Relaxed structures from a DFT study of Co on Mo's site in MoTe2 (P63/mmc)

They can include metastable forms and reference structures, such as a clean host or a free molecule. Learned potentials proposed many of the starting structures, and made any amorphous part.

A periodic cell (CoMo17Te36, charge -2, net moment 1 μB), relaxed in r2SCAN+rVV10 with forces of up to 0.15 eV/Å left:
54
Lattice="10.6266 0 0 5.3133 9.2029 0 0 0 14.1809" pbc="T T T"
Te 5.325 0.973 1.606
Te 12.371 7.196 1.648
Te 5.316 7.095 1.713
Te 8.877 7.18 1.727
Te 3.477 4.042 1.826
Te 7.082 4.073 1.754
Te 10.617 4.059 1.835
Te 8.908 1.022 1.938
Te 1.668 1.053 1.931
Mo 3.716 1.887 3.537
Mo 6.891 2.004 3.538
Co 10.564 2.166 3.542
Mo 5.319 5.104 3.538
Mo 8.831 5.176 3.539
Mo 12.337 5.294 3.539
Mo 7.067 8.047 3.539
Mo 14.135 7.977 3.538
Mo 10.666 8.233 3.538
Te 8.907 1.021 5.138
Te 1.669 1.052 5.148
Te 3.476 4.042 5.25
Te 10.617 4.061 5.244
Te 7.084 4.074 5.32
Te 8.876 7.181 5.349
Te 5.314 7.093 5.365
Te 12.371 7.199 5.428
Te 5.322 0.972 5.468
Te 3.526 2.041 8.814
Te 7.08 2.042 8.821
Te 10.616 2.044 8.818
Te 5.299 5.104 8.814
Te 8.843 5.11 8.814
Te 12.386 5.107 8.816
Te 7.071 8.177 8.815
Te 10.615 8.179 8.831
Te 14.164 8.182 8.816
Mo 1.762 1.021 10.616
Mo 5.303 1.032 10.619
Mo 8.853 1.023 10.618
Mo 3.532 4.087 10.616
Mo 7.076 4.092 10.616
Mo 10.615 4.094 10.618
Mo 5.306 7.154 10.616
Mo 8.84 7.154 10.617
Mo 12.398 7.155 10.616
Te 3.525 2.042 12.419
Te 7.081 2.043 12.417
Te 10.617 2.043 12.418
Te 5.3 5.105 12.418
Te 8.841 5.109 12.418
Te 12.386 5.107 12.417
Te 7.071 8.178 12.417
Te 10.617 8.175 12.405
Te 14.163 8.179 12.414

A periodic cell (CoMo17Te36, charge -3), relaxed in r2SCAN+rVV10 with forces of up to 0.12 eV/Å left:
54
Lattice="10.6266 0 0 5.3133 9.2029 0 0 0 14.1809" pbc="T T T"
Te 5.34 0.983 1.599
Te 12.384 7.216 1.642
Te 5.332 7.107 1.722
Te 8.893 7.207 1.697
Te 3.481 4.06 1.822
Te 7.107 4.105 1.771
Te 8.91 1.05 1.947
Te 1.711 1.059 1.923
Te 10.625 4.059 1.897
Mo 3.742 1.915 3.541
Mo 6.876 2.018 3.542
Co 10.64 2.097 3.543
Mo 5.316 5.107 3.541
Mo 8.843 5.271 3.544
Mo 12.375 5.333 3.546
Mo 14.139 7.999 3.538
Mo 7.116 8.062 3.538
Mo 10.661 8.237 3.54
Te 8.91 1.05 5.13
Te 1.713 1.055 5.158
Te 10.627 4.055 5.194
Te 3.483 4.06 5.264
Te 7.11 4.101 5.307
Te 5.335 7.107 5.363
Te 8.891 7.219 5.382
Te 12.39 7.229 5.438
Te 5.337 0.983 5.484
Te 3.529 2.049 8.829
Te 7.093 2.05 8.833
Te 10.624 2.051 8.84
Te 5.311 5.11 8.825
Te 8.849 5.114 8.827
Te 12.396 5.098 8.825
Te 7.08 8.166 8.826
Te 14.169 8.174 8.835
Te 10.632 8.186 8.852
Mo 1.781 1.011 10.629
Mo 8.857 1.02 10.63
Mo 5.313 1.058 10.632
Mo 3.543 4.095 10.634
Mo 7.088 4.1 10.632
Mo 10.624 4.114 10.636
Mo 8.848 7.148 10.632
Mo 12.414 7.127 10.634
Mo 5.32 7.153 10.636
Te 3.53 2.047 12.433
Te 10.627 2.044 12.421
Te 7.094 2.05 12.432
Te 5.314 5.111 12.445
Te 8.842 5.117 12.442
Te 12.398 5.101 12.445
Te 7.087 8.175 12.437
Te 10.632 8.186 12.412
Te 14.169 8.181 12.43

A periodic cell (CoMo37Te76, charge -2, net moment 1 μB), relaxed in r2SCAN+rVV10 with forces of up to 0.12 eV/Å left:
114
Lattice="-12.3977 -9.2029 0 -14.1688 6.1353 0 -7.0844 0 -14.1809" pbc="T T T"
Te -28.274 -2.073 -12.472
Te -10.654 -2.061 -12.484
Te -21.221 -1.99 -12.471
Te -17.695 -1.994 -12.485
Te -12.398 1 -12.483
Te -17.649 4.088 -12.482
Te -26.524 -5.123 -12.404
Te -22.982 -5.112 -12.433
Te -15.926 -5.121 -12.428
Te -24.748 -2.042 -12.428
Te -14.163 -2.047 -12.405
Te -26.563 1.002 -12.43
Te -15.919 1.032 -12.443
Te -23.02 1.051 -12.419
Te -19.453 1.052 -12.407
Te -21.232 4.106 -12.429
Te -17.721 -8.151 -12.271
Te -19.449 -5.108 -12.311
Te -8.754 1.067 -12.233
Mo -15.766 -7.169 -10.636
Co -19.411 -7.058 -10.637
Mo -28.323 -4.082 -10.636
Mo -24.739 -4.081 -10.636
Mo -14.159 -4.112 -10.636
Mo -21.29 -3.957 -10.638
Mo -17.619 -3.946 -10.639
Mo -8.923 -1.163 -10.634
Mo -26.537 -1.057 -10.636
Mo -22.974 -1 -10.636
Mo -19.444 -1.024 -10.636
Mo -15.964 -0.995 -10.636
Mo -12.365 -1.008 -10.636
Mo -14.137 1.994 -10.637
Mo -10.752 2.049 -10.637
Mo -24.823 2.064 -10.636
Mo -21.241 2.071 -10.635
Mo -17.645 2.084 -10.635
Mo -19.377 4.983 -10.634
Te -17.723 -8.149 -9.002
Te -19.448 -5.108 -8.965
Te -8.753 1.068 -9.039
Te -14.163 -2.047 -8.866
Te -23.02 1.05 -8.851
Te -19.452 1.051 -8.864
Te -14.126 4.08 -8.869
Te -22.98 -5.111 -8.84
Te -15.928 -5.119 -8.846
Te -12.393 -5.134 -8.841
Te -28.273 -2.074 -8.801
Te -10.656 -2.063 -8.787
Te -24.747 -2.042 -8.844
Te -21.22 -1.991 -8.804
Te -17.694 -1.997 -8.789
Te -15.917 1.032 -8.83
Te -12.398 1 -8.79
Te -21.233 4.106 -8.84
Te -17.646 4.089 -8.789
Te -19.481 -7.159 -5.346
Te -15.943 -7.159 -5.347
Te -12.397 -7.159 -5.342
Te -24.798 -4.091 -5.342
Te -21.252 -4.088 -5.346
Te -17.711 -4.091 -5.347
Te -14.17 -4.089 -5.344
Te -10.629 -4.093 -5.34
Te -23.027 -1.022 -5.339
Te -19.484 -1.02 -5.34
Te -15.937 -1.022 -5.339
Te -12.4 -1.026 -5.341
Te -8.858 -1.019 -5.348
Te -5.311 -1.02 -5.344
Te -21.258 2.04 -5.344
Te -17.713 2.045 -5.339
Te -14.17 2.05 -5.34
Te -10.623 2.043 -5.349
Te -15.936 5.109 -5.339
Mo -7.086 -2.046 -3.551
Mo -14.169 -8.18 -3.547
Mo -23.024 -5.113 -3.548
Mo -19.48 -5.113 -3.548
Mo -15.939 -5.112 -3.546
Mo -12.401 -5.112 -3.544
Mo -8.858 -5.114 -3.54
Mo -24.797 -2.046 -3.543
Mo -21.255 -2.044 -3.543
Mo -17.711 -2.046 -3.546
Mo -14.17 -2.048 -3.541
Mo -10.626 -2.046 -3.546
Mo -19.485 1.025 -3.543
Mo -15.939 1.024 -3.542
Mo -12.397 1.025 -3.549
Mo -8.853 1.024 -3.547
Mo -5.314 1.024 -3.544
Mo -17.71 4.092 -3.542
Mo -14.168 4.092 -3.537
Te -21.25 -4.095 -1.751
Te -8.853 -1.023 -1.752
Te -10.627 2.044 -1.751
Te -15.938 -7.158 -1.746
Te -12.4 -7.159 -1.746
Te -24.792 -4.088 -1.742
Te -17.711 -4.092 -1.747
Te -14.168 -4.094 -1.742
Te -10.631 -4.091 -1.743
Te -7.087 -4.088 -1.746
Te -23.029 -1.027 -1.74
Te -19.481 -1.023 -1.748
Te -15.942 -1.023 -1.746
Te -12.397 -1.021 -1.749
Te -5.317 -1.024 -1.748
Te -17.712 2.045 -1.746
Te -14.166 2.044 -1.743
Te -7.083 2.046 -1.747
Te -15.942 5.119 -1.741

A periodic cell (CoMo37Te76, charge +2, net moment 1 μB), relaxed in r2SCAN+rVV10:
114
Lattice="-12.3977 -9.2029 0 -14.1688 6.1353 0 -7.0844 0 -14.1809" pbc="T T T"
Te -23.065 -5.076 -12.473
Te -15.926 -5.111 -12.461
Te -17.718 -2.066 -12.453
Te -21.253 -2.026 -12.466
Te -10.619 -2.012 -12.458
Te -12.408 1.029 -12.477
Te -21.248 4.102 -12.458
Te -17.699 -8.164 -12.364
Te -26.578 -5.116 -12.421
Te -28.308 -2.041 -12.448
Te -24.794 -2.021 -12.433
Te -14.156 -2.036 -12.408
Te -26.554 1.049 -12.438
Te -23.024 1.045 -12.43
Te -19.484 1.015 -12.418
Te -15.948 1.016 -12.436
Te -17.702 4.086 -12.447
Te -19.515 -5.216 -12.295
Te -8.787 1.119 -12.282
Co -19.328 -7.224 -10.636
Mo -15.881 -7.136 -10.636
Mo -28.356 -4.077 -10.637
Mo -24.796 -4.07 -10.638
Mo -17.656 -4.092 -10.635
Mo -14.172 -4.11 -10.636
Mo -21.364 -4.028 -10.637
Mo -19.483 -1.065 -10.635
Mo -8.843 -1.057 -10.635
Mo -26.563 -0.996 -10.637
Mo -23.011 -1.009 -10.638
Mo -15.968 -1.032 -10.636
Mo -12.351 -0.978 -10.636
Mo -14.159 2.017 -10.637
Mo -24.793 2.091 -10.636
Mo -21.255 2.074 -10.636
Mo -17.707 2.056 -10.636
Mo -10.748 2.13 -10.638
Mo -19.473 5.09 -10.635
Te -19.513 -5.214 -8.977
Te -8.788 1.123 -8.992
Te -17.698 -8.163 -8.908
Te -14.155 -2.034 -8.864
Te -19.484 1.016 -8.854
Te -14.178 4.087 -8.855
Te -23.064 -5.074 -8.804
Te -15.925 -5.111 -8.809
Te -12.384 -5.087 -8.835
Te -17.718 -2.065 -8.818
Te -28.306 -2.041 -8.825
Te -24.795 -2.021 -8.842
Te -21.256 -2.025 -8.808
Te -10.619 -2.012 -8.815
Te -23.023 1.043 -8.843
Te -15.946 1.016 -8.837
Te -12.407 1.031 -8.798
Te -21.248 4.102 -8.814
Te -17.702 4.087 -8.824
Te -12.397 -7.156 -5.35
Te -19.482 -7.16 -5.331
Te -15.946 -7.158 -5.341
Te -24.798 -4.091 -5.342
Te -21.25 -4.092 -5.34
Te -17.717 -4.093 -5.341
Te -14.172 -4.086 -5.343
Te -10.623 -4.087 -5.343
Te -23.025 -1.02 -5.343
Te -19.482 -1.019 -5.34
Te -15.94 -1.022 -5.342
Te -12.397 -1.024 -5.336
Te -8.856 -1.013 -5.337
Te -5.312 -1.015 -5.337
Te -21.257 2.047 -5.338
Te -17.713 2.047 -5.34
Te -14.17 2.049 -5.339
Te -10.618 2.042 -5.34
Te -15.94 5.111 -5.34
Mo -14.166 -8.175 -3.553
Mo -12.397 -5.112 -3.554
Mo -24.797 -2.043 -3.552
Mo -23.025 -5.112 -3.547
Mo -19.482 -5.115 -3.539
Mo -15.941 -5.111 -3.547
Mo -8.858 -5.113 -3.543
Mo -21.254 -2.043 -3.547
Mo -17.711 -2.044 -3.547
Mo -14.171 -2.043 -3.544
Mo -10.625 -2.044 -3.543
Mo -7.086 -2.04 -3.545
Mo -19.482 1.027 -3.545
Mo -15.941 1.024 -3.546
Mo -12.396 1.027 -3.546
Mo -8.854 1.026 -3.534
Mo -5.313 1.027 -3.536
Mo -17.71 4.094 -3.543
Mo -14.17 4.095 -3.542
Te -12.397 -7.156 -1.758
Te -24.794 -4.085 -1.751
Te -21.256 -4.089 -1.752
Te -14.164 -4.093 -1.753
Te -7.085 -4.087 -1.75
Te -19.483 -1.02 -1.752
Te -12.397 -1.02 -1.751
Te -14.169 2.046 -1.75
Te -15.931 -7.155 -1.749
Te -17.71 -4.089 -1.75
Te -10.632 -4.094 -1.749
Te -23.029 -1.027 -1.75
Te -15.942 -1.021 -1.749
Te -8.855 -1.024 -1.744
Te -5.313 -1.023 -1.747
Te -17.71 2.047 -1.749
Te -10.63 2.048 -1.746
Te -7.083 2.048 -1.739
Te -15.939 5.125 -1.749

A periodic cell (CoMo37Te76, charge -1, net moment 2 μB), relaxed in r2SCAN+rVV10:
114
Lattice="-12.3977 -9.2029 0 -14.1688 6.1353 0 -7.0844 0 -14.1809" pbc="T T T"
Te -28.29 -2.072 -12.461
Te -21.246 -2.015 -12.475
Te -17.72 -2.04 -12.472
Te -10.641 -2.043 -12.464
Te -12.419 0.998 -12.484
Te -17.68 4.073 -12.46
Te -26.558 -5.135 -12.409
Te -23.035 -5.106 -12.443
Te -15.93 -5.127 -12.44
Te -14.172 -2.052 -12.405
Te -24.77 -2.041 -12.425
Te -26.559 1.012 -12.43
Te -23.026 1.04 -12.427
Te -19.477 1.018 -12.407
Te -15.942 1.007 -12.441
Te -21.246 4.092 -12.448
Te -17.708 -8.173 -12.315
Te -19.498 -5.188 -12.259
Te -8.805 1.083 -12.259
Co -19.382 -7.227 -10.635
Mo -15.813 -7.165 -10.634
Mo -28.343 -4.092 -10.635
Mo -24.78 -4.087 -10.636
Mo -14.165 -4.118 -10.635
Mo -21.353 -3.973 -10.635
Mo -17.63 -4.006 -10.635
Mo -19.478 -1.061 -10.636
Mo -8.881 -1.126 -10.636
Mo -26.551 -1.041 -10.634
Mo -22.985 -1.004 -10.635
Mo -15.983 -1.021 -10.636
Mo -12.374 -1.001 -10.636
Mo -14.163 1.983 -10.636
Mo -24.808 2.067 -10.636
Mo -21.258 2.065 -10.635
Mo -17.68 2.052 -10.636
Mo -10.786 2.07 -10.636
Mo -19.437 5.015 -10.636
Te -17.709 -8.174 -8.954
Te -19.498 -5.19 -9.01
Te -8.807 1.083 -9.012
Te -14.172 -2.051 -8.867
Te -19.477 1.018 -8.864
Te -14.159 4.067 -8.863
Te -23.036 -5.106 -8.828
Te -15.93 -5.126 -8.829
Te -12.389 -5.122 -8.841
Te -28.29 -2.072 -8.807
Te -24.768 -2.043 -8.845
Te -21.246 -2.014 -8.796
Te -17.72 -2.039 -8.799
Te -10.642 -2.042 -8.808
Te -23.026 1.04 -8.844
Te -15.941 1.007 -8.832
Te -12.419 0.998 -8.788
Te -21.246 4.093 -8.823
Te -17.681 4.072 -8.811
Te -19.481 -7.157 -5.345
Te -15.942 -7.158 -5.345
Te -12.397 -7.157 -5.345
Te -24.798 -4.088 -5.344
Te -21.252 -4.089 -5.346
Te -17.713 -4.092 -5.347
Te -14.17 -4.088 -5.343
Te -10.626 -4.09 -5.342
Te -23.026 -1.02 -5.341
Te -19.482 -1.019 -5.342
Te -15.938 -1.022 -5.341
Te -12.399 -1.026 -5.341
Te -8.857 -1.017 -5.347
Te -5.311 -1.017 -5.345
Te -21.256 2.044 -5.343
Te -17.713 2.047 -5.342
Te -10.623 2.045 -5.348
Te -14.171 2.051 -5.341
Te -15.938 5.113 -5.341
Mo -7.085 -2.043 -3.55
Mo -14.168 -8.178 -3.547
Mo -23.026 -5.112 -3.548
Mo -19.482 -5.113 -3.546
Mo -15.941 -5.112 -3.545
Mo -12.398 -5.113 -3.546
Mo -8.857 -5.112 -3.541
Mo -24.797 -2.044 -3.545
Mo -21.254 -2.044 -3.546
Mo -17.712 -2.046 -3.547
Mo -14.17 -2.047 -3.541
Mo -10.625 -2.046 -3.545
Mo -19.483 1.025 -3.544
Mo -15.94 1.024 -3.545
Mo -12.397 1.024 -3.55
Mo -8.855 1.025 -3.545
Mo -5.314 1.025 -3.543
Mo -17.71 4.093 -3.544
Mo -14.169 4.094 -3.54
Te -21.254 -4.091 -1.751
Te -12.397 -1.019 -1.75
Te -10.629 2.046 -1.75
Te -15.937 -7.156 -1.745
Te -12.398 -7.156 -1.746
Te -24.793 -4.086 -1.744
Te -17.712 -4.09 -1.747
Te -14.167 -4.093 -1.744
Te -10.63 -4.091 -1.743
Te -7.085 -4.086 -1.746
Te -23.027 -1.024 -1.744
Te -19.482 -1.021 -1.749
Te -15.943 -1.021 -1.747
Te -8.854 -1.022 -1.75
Te -5.316 -1.023 -1.749
Te -17.711 2.048 -1.747
Te -14.167 2.045 -1.747
Te -7.085 2.048 -1.746
Te -15.941 5.12 -1.743

A periodic cell (CoMo37Te76, charge -2, net moment 1 μB), relaxed in r2SCAN+rVV10:
114
Lattice="-12.3977 -9.2029 0 -14.1688 6.1353 0 -7.0844 0 -14.1809" pbc="T T T"
Te -28.28 -2.067 -12.465
Te -10.653 -2.051 -12.484
Te -21.226 -1.976 -12.477
Te -17.699 -2.011 -12.465
Te -12.403 0.994 -12.493
Te -17.641 4.081 -12.485
Te -26.523 -5.124 -12.399
Te -22.987 -5.107 -12.426
Te -15.922 -5.117 -12.439
Te -24.748 -2.036 -12.429
Te -14.163 -2.044 -12.402
Te -26.555 1.009 -12.425
Te -15.915 1.023 -12.444
Te -23.017 1.057 -12.423
Te -19.45 1.052 -12.404
Te -21.232 4.106 -12.429
Te -17.705 -8.174 -12.283
Te -19.464 -5.127 -12.294
Te -8.747 1.078 -12.22
Co -19.355 -7.086 -10.635
Mo -15.78 -7.147 -10.634
Mo -28.33 -4.084 -10.635
Mo -24.741 -4.072 -10.635
Mo -14.159 -4.111 -10.636
Mo -17.616 -3.984 -10.635
Mo -21.295 -3.927 -10.636
Mo -8.929 -1.158 -10.635
Mo -26.538 -1.053 -10.635
Mo -22.979 -0.988 -10.635
Mo -19.458 -1.024 -10.635
Mo -15.963 -0.998 -10.636
Mo -12.359 -1.002 -10.636
Mo -14.137 1.983 -10.637
Mo -10.779 2.038 -10.636
Mo -24.813 2.078 -10.637
Mo -21.244 2.073 -10.634
Mo -17.639 2.083 -10.635
Mo -19.367 4.973 -10.633
Te -8.748 1.078 -9.05
Te -17.707 -8.172 -8.983
Te -19.465 -5.126 -8.979
Te -14.162 -2.044 -8.87
Te -19.449 1.052 -8.865
Te -14.125 4.077 -8.874
Te -22.986 -5.108 -8.847
Te -15.921 -5.116 -8.831
Te -12.385 -5.125 -8.848
Te -28.28 -2.067 -8.804
Te -10.653 -2.051 -8.788
Te -24.748 -2.036 -8.84
Te -21.227 -1.977 -8.794
Te -17.699 -2.011 -8.806
Te -15.914 1.022 -8.829
Te -12.402 0.994 -8.781
Te -23.019 1.057 -8.847
Te -21.234 4.107 -8.838
Te -17.64 4.08 -8.785
Te -8.857 -1.019 -5.35
Te -19.482 -7.158 -5.349
Te -15.943 -7.159 -5.349
Te -12.398 -7.158 -5.344
Te -24.799 -4.09 -5.344
Te -21.254 -4.089 -5.348
Te -17.712 -4.092 -5.349
Te -14.17 -4.089 -5.344
Te -10.627 -4.093 -5.341
Te -23.028 -1.022 -5.342
Te -19.483 -1.02 -5.344
Te -15.938 -1.022 -5.342
Te -12.401 -1.026 -5.341
Te -5.313 -1.019 -5.349
Te -21.256 2.041 -5.348
Te -17.713 2.045 -5.342
Te -14.17 2.05 -5.341
Te -10.624 2.045 -5.349
Te -15.937 5.112 -5.341
Mo -7.086 -2.047 -3.552
Mo -14.17 -8.179 -3.547
Mo -23.026 -5.112 -3.547
Mo -19.482 -5.114 -3.549
Mo -15.941 -5.114 -3.546
Mo -12.4 -5.114 -3.544
Mo -8.856 -5.114 -3.541
Mo -24.798 -2.046 -3.544
Mo -21.255 -2.045 -3.545
Mo -17.712 -2.047 -3.547
Mo -14.17 -2.047 -3.54
Mo -10.626 -2.046 -3.546
Mo -19.485 1.024 -3.545
Mo -15.939 1.023 -3.544
Mo -12.398 1.024 -3.548
Mo -8.854 1.023 -3.547
Mo -5.314 1.024 -3.546
Mo -17.712 4.092 -3.545
Mo -14.168 4.092 -3.538
Te -21.252 -4.091 -1.75
Te -8.854 -1.023 -1.751
Te -5.319 -1.023 -1.751
Te -15.939 -7.158 -1.745
Te -12.399 -7.159 -1.743
Te -24.794 -4.088 -1.741
Te -17.712 -4.092 -1.747
Te -14.17 -4.093 -1.743
Te -10.63 -4.091 -1.742
Te -7.084 -4.088 -1.745
Te -23.029 -1.026 -1.741
Te -19.483 -1.022 -1.748
Te -15.943 -1.021 -1.745
Te -12.396 -1.02 -1.747
Te -17.712 2.046 -1.747
Te -14.168 2.044 -1.742
Te -10.627 2.045 -1.749
Te -7.085 2.047 -1.748
Te -15.942 5.118 -1.742

A periodic cell (CoMo37Te76, net moment 1 μB), relaxed in r2SCAN+rVV10 with forces of up to 0.11 eV/Å left:
114
Lattice="-12.3977 -9.2029 0 -14.1688 6.1353 0 -7.0844 0 -14.1809" pbc="T T T"
Te -23.064 -5.075 -12.473
Te -21.256 -2.015 -12.467
Te -17.715 -2.048 -12.458
Te -10.615 -2.019 -12.468
Te -12.378 1.03 -12.466
Te -21.237 4.088 -12.457
Te -17.675 4.066 -12.464
Te -17.694 -8.206 -12.353
Te -26.568 -5.128 -12.411
Te -15.939 -5.115 -12.442
Te -28.308 -2.053 -12.448
Te -24.787 -2.025 -12.423
Te -14.152 -2.033 -12.405
Te -26.559 1.038 -12.433
Te -23.028 1.047 -12.431
Te -19.477 1.017 -12.409
Te -15.931 1.008 -12.44
Te -19.529 -5.173 -12.284
Te -21.107 -8.061 -12.226
Mo -15.876 -7.16 -10.636
Co -19.225 -7.135 -10.635
Mo -28.352 -4.089 -10.636
Mo -24.792 -4.079 -10.636
Mo -14.167 -4.103 -10.635
Mo -21.401 -3.997 -10.636
Mo -17.68 -4.047 -10.636
Mo -19.479 -1.06 -10.636
Mo -8.852 -1.102 -10.636
Mo -26.565 -1.009 -10.636
Mo -22.996 -0.992 -10.637
Mo -15.966 -1.022 -10.636
Mo -12.342 -0.985 -10.636
Mo -14.156 1.996 -10.636
Mo -24.799 2.086 -10.636
Mo -21.261 2.068 -10.636
Mo -17.679 2.052 -10.637
Mo -10.73 2.148 -10.635
Mo -19.437 5.004 -10.637
Te -19.529 -5.172 -8.987
Te -8.709 1.142 -9.045
Te -17.693 -8.208 -8.92
Te -14.151 -2.032 -8.867
Te -19.476 1.016 -8.864
Te -14.169 4.076 -8.86
Te -23.063 -5.074 -8.8
Te -15.939 -5.114 -8.829
Te -12.388 -5.098 -8.839
Te -28.309 -2.053 -8.824
Te -24.786 -2.024 -8.849
Te -21.257 -2.014 -8.805
Te -17.716 -2.048 -8.813
Te -10.616 -2.018 -8.805
Te -23.028 1.047 -8.841
Te -15.932 1.008 -8.832
Te -12.379 1.029 -8.805
Te -21.237 4.089 -8.816
Te -17.676 4.065 -8.809
Te -19.48 -7.158 -5.34
Te -15.943 -7.158 -5.345
Te -12.396 -7.157 -5.348
Te -24.799 -4.089 -5.343
Te -21.253 -4.089 -5.344
Te -17.716 -4.092 -5.347
Te -14.172 -4.088 -5.344
Te -10.626 -4.089 -5.343
Te -23.027 -1.019 -5.341
Te -19.483 -1.018 -5.342
Te -15.939 -1.023 -5.343
Te -12.398 -1.025 -5.342
Te -8.854 -1.015 -5.343
Te -5.311 -1.018 -5.341
Te -21.256 2.045 -5.34
Te -17.713 2.047 -5.34
Te -14.17 2.048 -5.342
Te -10.618 2.043 -5.346
Te -15.939 5.112 -5.341
Mo -14.167 -8.177 -3.55
Mo -23.026 -5.113 -3.548
Mo -19.483 -5.114 -3.545
Mo -15.942 -5.112 -3.547
Mo -12.398 -5.113 -3.549
Mo -8.859 -5.112 -3.54
Mo -24.797 -2.044 -3.546
Mo -21.255 -2.043 -3.545
Mo -17.713 -2.045 -3.548
Mo -14.17 -2.045 -3.543
Mo -10.625 -2.045 -3.545
Mo -7.084 -2.043 -3.546
Mo -19.483 1.025 -3.543
Mo -15.94 1.023 -3.545
Mo -12.395 1.024 -3.55
Mo -8.852 1.025 -3.54
Mo -5.312 1.025 -3.54
Mo -17.71 4.094 -3.542
Mo -14.17 4.092 -3.542
Te -21.256 -4.09 -1.751
Te -12.397 -1.02 -1.751
Te -15.933 -7.155 -1.747
Te -12.397 -7.155 -1.75
Te -24.795 -4.088 -1.748
Te -17.714 -4.088 -1.749
Te -14.168 -4.092 -1.748
Te -10.633 -4.091 -1.744
Te -7.086 -4.088 -1.746
Te -23.029 -1.024 -1.744
Te -19.483 -1.021 -1.748
Te -15.943 -1.022 -1.748
Te -8.854 -1.023 -1.747
Te -5.314 -1.022 -1.746
Te -17.71 2.047 -1.747
Te -14.167 2.044 -1.749
Te -10.628 2.046 -1.749
Te -7.083 2.048 -1.743
Te -15.939 5.123 -1.745

A periodic cell (CoMo37Te76, charge +1), relaxed in r2SCAN+rVV10 with forces of up to 0.12 eV/Å left:
114
Lattice="-12.3977 -9.2029 0 -14.1688 6.1353 0 -7.0844 0 -14.1809" pbc="T T T"
Te -15.947 -5.091 -12.458
Te -23.104 -5.043 -12.483
Te -17.746 -2.051 -12.461
Te -21.279 -2.011 -12.473
Te -10.631 -1.978 -12.459
Te -12.423 1.06 -12.473
Te -21.266 4.124 -12.459
Te -17.717 4.097 -12.451
Te -17.704 -8.159 -12.374
Te -26.598 -5.1 -12.419
Te -28.32 -2.019 -12.442
Te -24.807 -1.993 -12.428
Te -14.174 -2.008 -12.402
Te -19.504 1.027 -12.416
Te -15.971 1.03 -12.444
Te -26.565 1.074 -12.441
Te -23.04 1.074 -12.43
Te -21.188 -8.029 -12.261
Te -19.558 -5.213 -12.271
Co -19.291 -7.237 -10.639
Mo -15.904 -7.125 -10.638
Mo -28.375 -4.062 -10.638
Mo -17.677 -4.061 -10.64
Mo -14.182 -4.089 -10.639
Mo -24.821 -4.048 -10.638
Mo -21.432 -4.002 -10.639
Mo -19.507 -1.058 -10.64
Mo -26.572 -0.965 -10.637
Mo -23.014 -0.977 -10.638
Mo -16.002 -1.009 -10.639
Mo -12.361 -0.952 -10.638
Mo -8.855 -1.037 -10.638
Mo -14.193 2.022 -10.639
Mo -24.809 2.123 -10.638
Mo -21.27 2.099 -10.639
Mo -17.721 2.066 -10.638
Mo -10.78 2.19 -10.638
Mo -19.483 5.098 -10.638
Te -19.556 -5.213 -9.008
Te -8.79 1.175 -9.019
Te -17.706 -8.159 -8.902
Te -14.175 -2.008 -8.875
Te -19.503 1.026 -8.863
Te -14.2 4.102 -8.859
Te -15.946 -5.089 -8.821
Te -12.396 -5.06 -8.834
Te -23.102 -5.044 -8.793
Te -28.321 -2.02 -8.833
Te -24.806 -1.994 -8.847
Te -21.277 -2.013 -8.805
Te -17.747 -2.05 -8.818
Te -10.629 -1.978 -8.816
Te -15.97 1.027 -8.834
Te -23.037 1.073 -8.847
Te -12.424 1.061 -8.804
Te -21.263 4.123 -8.818
Te -17.715 4.097 -8.825
Te -12.396 -7.157 -5.351
Te -19.481 -7.16 -5.334
Te -15.944 -7.158 -5.343
Te -24.799 -4.09 -5.344
Te -21.249 -4.092 -5.344
Te -17.717 -4.093 -5.344
Te -14.172 -4.087 -5.344
Te -10.623 -4.088 -5.344
Te -23.024 -1.02 -5.343
Te -19.482 -1.019 -5.342
Te -15.94 -1.023 -5.343
Te -12.398 -1.025 -5.34
Te -8.855 -1.015 -5.34
Te -5.312 -1.017 -5.339
Te -21.255 2.046 -5.34
Te -17.713 2.046 -5.342
Te -14.17 2.048 -5.344
Te -10.617 2.042 -5.345
Te -15.94 5.112 -5.344
Mo -14.166 -8.176 -3.554
Mo -23.024 -5.113 -3.55
Mo -12.398 -5.113 -3.554
Mo -24.796 -2.043 -3.552
Mo -12.395 1.026 -3.55
Mo -19.483 -5.114 -3.541
Mo -15.941 -5.111 -3.547
Mo -8.857 -5.112 -3.543
Mo -21.253 -2.044 -3.548
Mo -17.712 -2.045 -3.548
Mo -14.17 -2.044 -3.544
Mo -10.625 -2.045 -3.545
Mo -7.085 -2.042 -3.546
Mo -19.482 1.026 -3.545
Mo -15.94 1.023 -3.548
Mo -8.854 1.025 -3.538
Mo -5.313 1.026 -3.539
Mo -17.709 4.094 -3.545
Mo -14.17 4.093 -3.546
Te -15.931 -7.156 -1.75
Te -12.396 -7.156 -1.758
Te -24.793 -4.088 -1.754
Te -21.256 -4.09 -1.752
Te -14.165 -4.094 -1.752
Te -23.027 -1.027 -1.75
Te -19.482 -1.021 -1.751
Te -12.397 -1.019 -1.753
Te -17.708 2.047 -1.75
Te -14.167 2.045 -1.752
Te -15.938 5.123 -1.75
Te -17.713 -4.088 -1.75
Te -10.632 -4.094 -1.75
Te -7.085 -4.088 -1.749
Te -15.942 -1.021 -1.75
Te -8.855 -1.025 -1.746
Te -5.313 -1.024 -1.749
Te -10.63 2.047 -1.749
Te -7.084 2.046 -1.741
